DFT results

[r²SCAN] tetragonal Ti4Zn5 (I4/mmm): rigidity modulus = 53.6 GPa, Young's modulus (Y) = 138 GPa, Poisson's ratio (μ) = 0.29, density = 6.23 g/cc, bulk modulus = 110 GPa, universal anisotropy index A^U = 2.1
[r²SCAN] tetragonal ScSn2 (I41/amd): rigidity modulus = 38.6 GPa, Young's modulus (Y) = 97.5 GPa, Poisson's ratio (μ) = 0.26, density = 6.64 g/cc, bulk modulus = 67.3 GPa, universal anisotropy index A^U = 0.49
[r²SCAN] rhombohedral ZnTiF6 (R-3): rigidity modulus = 28.9 GPa, Young's modulus (Y) = 58.6 GPa, Poisson's ratio (μ) = 0.01, density = 3.65 g/cc, bulk modulus = 15.3 GPa, universal anisotropy index A^U = 3.3
[r²SCAN+rVV10] monoclinic AgMg2InSe4 (Cm): rigidity modulus = 14.0 GPa, Young's modulus (Y) = 38.3 GPa, Poisson's ratio (μ) = 0.36, density = 4.56 g/cc, bulk modulus = 47.0 GPa, universal anisotropy index A^U = 0.15
[r²SCAN] monoclinic Zr3Au2Ga4 (C2/m): rigidity modulus = 54.1 GPa, Young's modulus (Y) = 142 GPa, Poisson's ratio (μ) = 0.31, density = 9.67 g/cc, bulk modulus = 118 GPa, universal anisotropy index A^U = 2.1
[r²SCAN] monoclinic Fe2RhPt6 (C2/m): rigidity modulus = 88.3 GPa, Young's modulus (Y) = 236 GPa, Poisson's ratio (μ) = 0.34, density = 17.5 g/cc, bulk modulus = 242 GPa, universal anisotropy index A^U = 0.73
[r²SCAN+rVV10] Nd4Bi3 (I-43d): rigidity modulus = 31.4 GPa, Young's modulus (Y) = 79.9 GPa, Poisson's ratio (μ) = 0.27, density = 8.93 g/cc, bulk modulus = 58.7 GPa, universal anisotropy index A^U = 0.44
[r²SCAN] orthorhombic Fe2Pd3 (Cmcm): rigidity modulus = 43.2 GPa, Young's modulus (Y) = 119 GPa, Poisson's ratio (μ) = 0.38, density = 10.1 g/cc, bulk modulus = 170 GPa, universal anisotropy index A^U = 2.9
[r²SCAN] Sc8CuGa2 (C2/m): rigidity modulus = 32.1 GPa, Young's modulus (Y) = 83.2 GPa, Poisson's ratio (μ) = 0.30, density = 3.99 g/cc, bulk modulus = 66.8 GPa, universal anisotropy index A^U = 1.4
[r²SCAN] orthorhombic Sc6Pb5 (Ibam): rigidity modulus = 39.8 GPa, Young's modulus (Y) = 99.9 GPa, Poisson's ratio (μ) = 0.26, density = 8.03 g/cc, bulk modulus = 67.7 GPa, universal anisotropy index A^U = 0.10
[r²SCAN+rVV10] Ba4TeSe3 (Pmmm): rigidity modulus = 22.1 GPa, Young's modulus (Y) = 55.6 GPa, Poisson's ratio (μ) = 0.26, density = 5.01 g/cc, bulk modulus = 38.1 GPa, universal anisotropy index A^U = 1.2
[r²SCAN+rVV10] monoclinic Sb2Se3 (P21/c): rigidity modulus = 14.0 GPa, Young's modulus (Y) = 33.9 GPa, Poisson's ratio (μ) = 0.21, density = 5.57 g/cc, bulk modulus = 16.7 GPa, universal anisotropy index A^U = 1.7 [experiment: Sb2Se3 (Pnma): bulk modulus 32.7 GPa (powder, pressure-volume equation of state); Sb2Se3 (orthorhombic, Pnma): density 5.81 g/cm³ (298 K)]
[r²SCAN] tetragonal Y2MgZn4Al3 (P-4m2): rigidity modulus = 44.2 GPa, Young's modulus (Y) = 111 GPa, Poisson's ratio (μ) = 0.26, density = 4.78 g/cc, bulk modulus = 76.9 GPa, universal anisotropy index A^U = 0.27
[r²SCAN] cubic CaYIr4 (F-43m): rigidity modulus = 76.6 GPa, Young's modulus (Y) = 204 GPa, Poisson's ratio (μ) = 0.33, density = 14 g/cc, bulk modulus = 199 GPa, universal anisotropy index A^U = 0.18
[r²SCAN+rVV10] monoclinic AgBSe2 (P21): rigidity modulus = 14.6 GPa, Young's modulus (Y) = 37.0 GPa, Poisson's ratio (μ) = 0.27, density = 5.37 g/cc, bulk modulus = 19.6 GPa, universal anisotropy index A^U = 3.3
[r²SCAN+rVV10] monoclinic YIn3Se6 (P21/m): rigidity modulus = 25.4 GPa, Young's modulus (Y) = 67.0 GPa, Poisson's ratio (μ) = 0.32, density = 6.11 g/cc, bulk modulus = 61.2 GPa, universal anisotropy index A^U = 0.37